DFT results

cubic AuBa2P (space group #225), (111) in-plane biaxial strain of +1.5%; MACE-MPA-0 (machine-learned potential); average volume per atom 32 Å³/atom
rhombohedral Ba2LaSe6Ta (space group #148); MACE-MPA-0+D3(BJ) (machine-learned potential); average volume per atom 30 Å³/atom
rhombohedral Ba2SeTe (space group #166); PBEsol; average volume per atom 38 Å³/atom
2H-barium nickelate (space group #194), (10-10) in-plane biaxial strain of +0.75%; vdW-DF-C09; average volume per atom 13 Å³/atom; vs experiment: unstrained BaNiO3 (P63/mmc): volume = 13.20 Å³/atom (diffraction)
Sn7Ge9 (space group P3m1); GFN1-xTB (tight binding); average volume per atom 28 Å³/atom
triclinic Ca4Cd (space group #2); MACE-MPA-0 (machine-learned potential); average volume per atom 37 Å³/atom
rhombohedral As4Ir4Se3Te (space group #146); PBEsol; average volume per atom 18 Å³/atom
BeCdGe2P4 (space group I-4); LDA; average volume per atom 19 Å³/atom
MgHfRuPt (space group F-43m); HSE06; average volume per atom 16 Å³/atom
Pb2SiGe3 (space group Cm), at 6 GPa; r2SCAN+SOC; average volume per atom 25 Å³/atom
trigonal AsGa2P (space group #156), (0001) in-plane biaxial strain of +1%; r2SCAN; average volume per atom 22 Å³/atom
tetragonal Mg3ScY2 (space group #123); PBEsol; average volume per atom 25 Å³/atom
RaNiBr6 (space group R-3m); r2SCAN; average volume per atom 30 Å³/atom
rhombohedral AgLaSeTe (space group #166); SevenNet-l3i5 (machine-learned potential); average volume per atom 30 Å³/atom
trigonal AlN3ScY (space group #156), +2.4% [1-100] uniaxial strain; PET-OMAD-S (machine-learned potential); average volume per atom 11 Å³/atom
rhombohedral HgIn4P4S (space group #160); optB88-vdW; average volume per atom 27 Å³/atom
orthorhombic molybdenum diboride (MoB2) (space group #59); BEEF-vdW; average volume per atom 10 Å³/atom; vs experiment: MoB2 (P6/mmm): volume = 8.14 Å³/atom (diffraction)
orthorhombic hafnium digermanide (HfGe2) (space group #70); r2SCAN+SOC; average volume per atom 18 Å³/atom; vs experiment: HfGe2 (Cmcm): volume = 18.03 Å³/atom (diffraction)
rhombohedral As3In7P3Sb (space group #160); r2SCAN; average volume per atom 28 Å³/atom
NbW3 (space group P42/mmc); PBEsol; average volume per atom 16 Å³/atom
rhombohedral Mg3O8Sn2Zn (space group #166); rigid-ion Morse (force field); average volume per atom 12 Å³/atom
monoclinic Ge2Li4N6Sr3 (space group #12); PBEsol; average volume per atom 13 Å³/atom; vs experiment: volume = 12.94 Å³/atom (diffraction)
tetragonal N4NbZr3 (space group #139); HISS; average volume per atom 11 Å³/atom
trigonal Hf2N4WZr (space group #156); mBEEF; average volume per atom 11 Å³/atom